When CrB (Cmcm) is measured, the bulk modulus is 269 GPa (powder, X-ray diffraction under hydrostatic compression).
Task: estimate the r²SCAN result for CrB (No. 62).
Answer: bulk modulus 203 GPa

Q: What does GGA-PBEsol give for TiRuO₃ (No. 148)?
A: The bulk modulus is 247 GPa.

Q: What does r²SCAN+U give for Ba₂NiIrO₆ (No. 156)?
A: The bulk modulus is 118 GPa.

In experiments on HfN (rock salt, Fm-3m), the bulk modulus is 306 GPa.
Task: estimate the GGA-PBEsol result for HfN (No. 194).
Answer: bulk modulus 280 GPa

Q: What does r²SCAN+rVV10 give for CaBiO₂Cl (No. 11)?
A: The bulk modulus is 49 GPa.

Q: What does r²SCAN give for In₈Ga₇MoF₃₂ (No. 2)?
A: The bulk modulus is 31 GPa.

Task: estimate the r²SCAN result for TiPtSi (No. 216).
Answer: bulk modulus 180 GPa

Task: estimate the r²SCAN result for BiGeTaO₆ (No. 149).
Answer: bulk modulus 159 GPa

Q: What does r²SCAN give for SmNi₂Si₂ (No. 139)?
A: The bulk modulus is 142 GPa.

Q: What does r²SCAN give for CaMn₂P₂ (No. 164)?
A: The bulk modulus is 65 GPa.

Task: estimate the r²SCAN+rVV10 result for Rh₂SnTe (No. 14).
Answer: bulk modulus 140 GPa

Task: estimate the r²SCAN+U result for CuMg11Ni12O24 (Cm).
Answer: bulk modulus 189 GPa